{"compound": "La4ZnSn3", "space_group": "Pmm2", "method": "r²SCAN", "largest spin moment within a sphere [μB]": 0.28}
{"compound": "monoclinic Sc2Co2Zn", "space_group": "C2/c", "method": "r²SCAN", "largest spin moment within a sphere [μB]": 0.88, "best other order less best altermagnet [meV per magnetic atom]": -1.0}
{"compound": "rhombohedral Ta2CrAl3", "space_group": "R-3m", "method": "r²SCAN", "largest spin moment within a sphere [μB]": 2.57}
{"compound": "rhombohedral Zn2CoF6", "space_group": "R3", "method": "r2SCAN+U", "largest spin moment within a sphere [μB]": 2.63}
{"compound": "orthorhombic PuBr3Cl", "space_group": "Imma", "method": "r2SCAN+rVV10", "largest spin moment within a sphere [μB]": 4.06, "best other order less best altermagnet [meV per magnetic atom]": -2.3}
{"compound": "monoclinic AgCrTeO6", "space_group": "Cc", "method": "r²SCAN", "largest spin moment within a sphere [μB]": 1.59, "mean spin splitting in the top 1 eV of filled states [eV]": 0.034, "mean spin splitting in the bottom 1 eV of empty states [eV]": 0.028}
{"compound": "CuNiPt2O6", "space_group": "Cmmm", "method": "r2SCAN+U", "largest spin moment within a sphere [μB]": 0.69}
{"compound": "rhombohedral Ca2CoSi", "space_group": "R3m", "method": "r2SCAN+rVV10", "largest spin moment within a sphere [μB]": 0.78}
{"compound": "orthorhombic chromium arsenate", "space_group": "Cmmm", "method": "r2SCAN+U", "largest spin moment within a sphere [μB]": 2.35}
{"compound": "orthorhombic CsGd2F7", "space_group": "Cmmm", "method": "r²SCAN", "largest spin moment within a sphere [μB]": 6.85}
{"compound": "cubic ScHfFeIr", "space_group": "F-43m", "method": "r²SCAN", "largest spin moment within a sphere [μB]": 1.30}
{"compound": "Ag2HgRuF8", "space_group": "P2/m", "method": "r²SCAN", "largest spin moment within a sphere [μB]": 1.14}
{"compound": "rhombohedral Y3Fe7B2", "space_group": "R-3m", "method": "r²SCAN", "largest spin moment within a sphere [μB]": 2.64}
{"compound": "monoclinic Tl3Ba2NpS6", "space_group": "C2/m", "method": "r2SCAN+rVV10", "largest spin moment within a sphere [μB]": 2.39}
{"compound": "Ta2MoFe", "space_group": "P4/mmm", "method": "r²SCAN", "largest spin moment within a sphere [μB]": 1.48}
{"compound": "rutile nickel fluoride", "method": "r2SCAN+U", "largest spin moment within a sphere [μB]": 1.75, "mean spin splitting in the top 1 eV of filled states [eV]": 0.050, "mean spin splitting in the bottom 1 eV of empty states [eV]": 0.040, "best other order less best altermagnet [meV per magnetic atom]": 4.4, "measured": "ordered moment = 2 μB (tetragonal, for Ni, 23 K)"}
{"compound": "Mn2Al3Si", "space_group": "Fd-3m", "method": "r²SCAN", "largest spin moment within a sphere [μB]": 2.50, "best other order less best altermagnet [meV per magnetic atom]": -25}
{"compound": "tetragonal CaFeRhGe2", "space_group": "I-4m2", "method": "r²SCAN", "largest spin moment within a sphere [μB]": 2.69}
{"compound": "monoclinic Sc2Fe", "space_group": "C2/m", "method": "r²SCAN", "largest spin moment within a sphere [μB]": 2.25}
{"compound": "La2MnIr3", "space_group": "R-3m", "method": "r²SCAN", "largest spin moment within a sphere [μB]": 3.61}
{"compound": "monoclinic La4Co2Sn5", "space_group": "C2/m", "method": "r²SCAN", "largest spin moment within a sphere [μB]": 1.67}
{"compound": "Rb2TcI4Br2", "space_group": "C2/m", "method": "r2SCAN+rVV10", "largest spin moment within a sphere [μB]": 2.21}
{"compound": "NaUBr6", "space_group": "C2/c", "method": "r2SCAN+rVV10", "largest spin moment within a sphere [μB]": 1.20}
{"compound": "WFeSi", "space_group": "Pnma", "method": "r²SCAN", "largest spin moment within a sphere [μB]": 2.08, "mean spin splitting in the top 1 eV of filled states [eV]": 0.078, "mean spin splitting in the bottom 1 eV of empty states [eV]": 0.051, "largest spin polarisation of a current [%]": 11, "best other order less best altermagnet [meV per magnetic atom]": 9.2}
{"compound": "hexagonal Ag2SnV3S6", "space_group": "P-62m", "method": "r²SCAN", "largest spin moment within a sphere [μB]": 0.56}
{"compound": "Sc5Co2Zn", "space_group": "I4/mcm", "method": "r²SCAN", "largest spin moment within a sphere [μB]": 0.64}
{"compound": "monoclinic Tl3Pb2UTe6", "space_group": "C2/m", "method": "r2SCAN+rVV10", "largest spin moment within a sphere [μB]": 1.79}
{"compound": "tetragonal Sc2MgMnC", "space_group": "P4/mmm", "method": "r²SCAN", "largest spin moment within a sphere [μB]": 2.97}
{"compound": "Ca4FeN4", "space_group": "Ibca", "method": "r²SCAN", "largest spin moment within a sphere [μB]": 1.49, "mean spin splitting in the top 1 eV of filled states [eV]": 0.032, "mean spin splitting in the bottom 1 eV of empty states [eV]": 0.047, "best other order less best altermagnet [meV per magnetic atom]": -0.2, "measured": "ordered moment = 1.92 μB (orthorhombic Ibca, for Fe, 1.5 K, neutron powder diffraction)"}
{"compound": "tetragonal CrMnRu4Ga2", "space_group": "P4/mmm", "method": "r²SCAN", "largest spin moment within a sphere [μB]": 2.95}
{"compound": "Ti6AlBi", "space_group": "Amm2", "method": "r²SCAN", "largest spin moment within a sphere [μB]": 0.79}
{"compound": "tetragonal LaMn2P2", "space_group": "I4/mmm", "method": "r²SCAN", "largest spin moment within a sphere [μB]": 3.48}